LuVS4 (space group I41/amd), Ti substituting for V, 1 in 6 | GGA-PBEsol | substitution energy E_sub -0.22 eV
(010)-oriented Ge2NiPt surface (space group P21/m, no. 11), 3.6 Å film | SevenNet-0 (machine-learned potential) | surface formation energy 0.87 J m-2
hexagonal B2Re, point defect P_B, 25% P | r2SCAN meta-GGA | lattice parameter a 3.023 angstrom | c-axis lattice parameter 7.762 angstrom | mean distance between the dopant and its 3 nearest neighbours 2.003 angstrom | relative change in volume per atom 12.38 %
ordered Si0.5Ge0.5O2 (space group Cmmm, no. 65), neutral point defect v_O (next to 2 Ge and 1 Si), 24-atom cell, from the pure elements | GGA-PBE | energy of formation 4.35 eV
PtCoO2 (space group R-3m), (11-20) surface, 7.0 Å film | r2SCAN meta-GGA | WF 4.52 eV
SrPtAs (space group P63/mmc) | GGA-PBE (remark: doubtful) | density of states within about 0.4 eV of the Fermi energy 0.496 states/eV per atom
Si2Ta, (0001)-oriented film, about 11 Å thick, with Ti for the outermost Ta | r2SCAN+SOC | WF 3.92 eV
ZnAs (space group Pbca), (010) surface, 11.0 Å film | HSE06@PBE | calculated electronic band gap 1.35 eV; vs experiment: bulk ZnAs (Pbca): band gap = 0.9 eV (diffuse reflectance)
CsTlClI (space group P4mm), Se substituting for Cl, 25% Se | GGA-PBE | lattice parameter a 4.964 angstrom | c-axis lattice parameter 7.816 angstrom | relative change in volume per atom -0.127 %
greenockite (CdS), neutral point defect v_Cd, 36-atom cell | GGA-PBEsol | mean radial displacement of the defect's first coordination shell (positive outward) -0.113 angstrom | displacement d_max of the most displaced host atom 0.161 angstrom
ordered SnS0.5Se1.5 (space group P-3m1, no. 164), point defect Nb_Sn (next to 6 Se), 25% Nb | HSE03 (remark: doubtful) | total spin moment per cell 0.120 μB | maximum local spin moment 0.121 μB
(010)-oriented Al2InSb3 surface (space group Imm2, no. 44), 6.7 Å film | GGA-PBE | surface formation energy 0.54 J m-2